First-principles data

In the lab, CuS (covellite, P63/mmc) at ambient pressure shows a density of 4.6 g/cm³. PBE predicts that CuS [P4₂/mmc] (at 10 GPa) has a unit-cell parameter a of 3.309 angstrom, a c-axis lattice parameter of 5.998 angstrom, a density of 4.835 g/cc, a mean nearest-neighbor separation of 2.233 angstrom, a minimum distance from Cu to its nearest neighbors of 2.233 angstrom and a maximum first-shell Cu–neighbour separation r_max of 2.233 angstrom.
As measured, ClNaO3 (cubic, P213) has a bulk modulus of 25.58 GPa (298 K, adiabatic, from single-crystal constants, ultrasonic pulse). PBEsol+D3 predicts that ClNaO₃ [P2₁/m] has a bulk modulus B_0 of 36 GPa.
Stillinger-Weber (force field) gives SeZn (+2% biaxial strain in the (001) plane) an E_strain of 5.377 meV/atom and an average in-plane normal stress (+ tensile, − compressive) of 1.927 GPa.
PBE gives a free-standing 2D crystal of Sb₂SnTe₄ (+0.75% biaxial strain in its plane) a CBM effective mass of 0.10 mₑ.
PBE+D3(BJ) predicts that F₄GeMoN₂ [Amm2] has a mean atomic volume of 15.0 Å³/atom.
PBE predicts that SnGe3O8 [C2/m] has a ΔE_f of -1.59 eV per atom.
r²SCAN+rVV10 gives Na2TaNbO6 [R3] a ΔE_f of -2.83 eV per atom.
As measured, unstrained AgInO2 (3-layer polytype, R-3m) has a = 3.276, c = 18.875 Å (powder X-ray diffraction). PBEsol predicts that delafossite AgInO2 [R-3m] (+1% biaxial strain in the (0001) plane) has a unit-cell parameter a of 3.312 angstrom, a c-axis lattice parameter of 18.71 angstrom, a density of 7.139 g/cc, a mean nearest-neighbor separation of 2.092 angstrom, a minimum distance from O to its nearest neighbors of 2.061 angstrom and a maximum first-shell O–neighbour separation r_max of 2.185 angstrom.
PBE gives W2Hf2S3Te5 [Pm] a calculated band-gap energy of 0.00 eV.
PBEsol predicts that a free-standing 2D crystal of Br₂Co (on the lattice of CoCl2) has a mean nearest-neighbor separation of 2.494 angstrom, a thickness between the outermost atoms of 3.046 angstrom and a mean distance d_avg of the 3 nearest atoms from the Br site of 2.494 angstrom.
HSE06@PBE predicts that CdO₄S [I4̄] has a calculated band-gap energy of 5.47 eV.
PBE+D3(BJ) predicts that CdAl2S4 [I-4] (at 4 GPa) (remark: doubtful) has a harmonic mean of the directional hole effective masses of 0.550 mₑ.
PBEsol predicts that Ba₂O₆PbZr [P4/mmm] (+3% uniaxial strain along [001]) (remark: doubtful: the gap is so narrow that the bands may be inverted) has a CBM effective mass of 0.18 mₑ.
r2SCAN predicts that ordered TiSi₀.₇₅Ge₀.₂₅ [P2/m] has a density of states within about 0.2 eV of the Fermi energy of 0.477 states/eV per atom.
AM05 gives ordered MnSe₀.₅Te₀.₅ [Cm] (remark: doubtful: it includes the strain energy of another functional's geometry) a ΔE_f of -0.04 eV per atom.
LDA predicts that PbSb₂Sn [R3m] (remark: doubtful: it includes the strain energy of another functional's geometry) has a ΔE_f of 0.19 eV per atom.
PBE predicts that La₃N₃O₄Ti₂ [I4̄m2] (+2% uniaxial strain along [110]) has a CBM effective mass of 0.48 mₑ.
AM05 gives InGa4P3As2 [R3m] a mean atomic volume of 22.7 Å³/atom.
PBEsol gives Cd₂Zr [I4/mmm] a mean atomic volume of 20.4 Å³/atom.
PBEsol predicts that O₆Pb₂SnTi [Amm2] (remark: doubtful) has a harmonic mean of the directional hole effective masses of 0.623 mₑ.
MS2 predicts that ReV₄W₃Zr₄ [C2/m] has a density of states within about 0.4 eV of the Fermi energy of 0.940 states/eV per atom.
r2SCAN predicts that SnGeInSb3Te8 [Pm] has a mean atomic volume of 31.8 Å³/atom.
PBEsol predicts that MgO₃Zn₂ [R3] (at 10 GPa) has a mean atomic volume of 11.1 Å³/atom.
PW91 gives AgAsO₂ [C2] (+1.5% uniaxial strain along [001], other dimensions held) an E_strain of 0.752 meV/atom and a longitudinal stress in uniaxial tension (+) or compression (−) of 0.893 GPa.
PBEsol gives CrP₂ [P6/mmm] (remark: not the ground state) a mean atomic volume of 12.5 Å³/atom.
r2SCAN predicts that O₄SrVZn [I4mm] has a density of states within about 0.2 eV of the Fermi energy of 0.488 states/eV per atom, a degree of spin polarisation around E_F of 95.91 % and a maximum local spin moment of 0.723 μB.
SevenNet-l3i5 (machine-learned potential) gives ScVZn₂ [P4/mmm] a bulk modulus B_0 of 108 GPa.
optB88-vdW gives Mg₄O₇Zn₃ [R3̄m] (+2.4% biaxial strain in the (0001) plane) a harmonic mean of the directional hole effective masses of 1.310 mₑ.
PBEsol gives As₂In₆P₃Sb [P4̄m2] (+1.5% shear strain between [100] and [001]) an E_strain of 0.674 meV/atom and a stress in shear of 0.522 GPa.
In the lab, unstrained Se (P3221) shows a smallest direct gap of 1.95 eV (at an unstated temperature). vdW-DF2 gives Se [P3121] (+2% biaxial strain in the (0001) plane) a calculated lowest direct bandgap of 0.880 eV.
MACE-MPA-0 (machine-learned potential) gives C₆Si₅Sn [P3m1] (+4.5% uniaxial strain along [0001], other dimensions held) an E_strain of 29.49 meV/atom and a longitudinal stress in uniaxial tension (+) or compression (−) of 17.41 GPa.
LDA predicts that Br₂Cu₃I [P3̄m1] (remark: doubtful) has a density of states within about 0.2 eV of the Fermi energy of 0.146 states/eV per atom.